Simulation summary

| Formula | Symmetry | Case | Theory | Hill-averaged shear modulus GH [GPa] | Young's modulus (Voigt–Reuss–Hill average) [GPa] | C11 [GPa] | C12 [GPa] | C44 [GPa] | Poisson's ratio νH in the Hill approximation | observed |
|---|---|---|---|---|---|---|---|---|---|---|
| cubic elemental sodium | #229 | started as bcc | PET-OMAD-S (machine-learned potential) | 2.15 | 5.93 | 8.31 | 7.85 | 6.13 | 0.377 | shear modulus = 1.7 GPa (295 K, acoustic), Young's modulus = 6.8 GPa (bcc, 298 K), C11 = 7 GPa (single crystal, 300 K), C12 = 6.33 GPa (single crystal, 298 K), C44 = 4.31 GPa (single crystal, 300 K), Poisson's ratio = 0.34 (bcc, 298 K, annealed) |